Calculations on AgInTeSe (Pmm2, No. 25) with MACE-MPA-0 (machine-learned potential) yield an average volume per atom of 32.0 Å^3/atom.

With DFT-PBEsol, we obtain for ceria (CeO$_{2}$) an average volume per atom of 13.1 Å^3/atom. When it is measured, the volume is 13.20 Å³/atom (diffraction).

Calculations on CaZn$_{2}$As$_{2}$ (P$\bar{3}$m1, No. 164) with PET-OMAD-S (machine-learned potential) yield an average volume per atom of 20.4 Å^3/atom. Experiment gives it a volume of 21.03 Å³/atom (diffraction).

Calculations on ScInO$_{3}$ (R3c, No. 161) with DFT (r2SCAN) yield an average volume per atom of 12.2 Å^3/atom.

With DFT (LDA), we obtain for MnFe$_{3}$ (Pm$\bar{3}$m, No. 221) (remark: doubtful) an average volume per atom of 9.7 Å^3/atom.

With DFT-PBE, we obtain for beta-LiPb (Pm$\bar{3}$m, No. 221) an average volume per atom of 22.6 Å^3/atom. Experimentally, it has a volume of 21.84 Å³/atom (diffraction).

With DFT-PBEsol, we obtain for ScAlNb$_{2}$O$_{8}$ (C222, No. 21) an average volume per atom of 12.2 Å^3/atom.

Calculations on ordered In$_{0.5}$Al$_{0.5}$N (P3m1, No. 156) with DFT-PBE yield an average volume per atom of 13.2 Å^3/atom.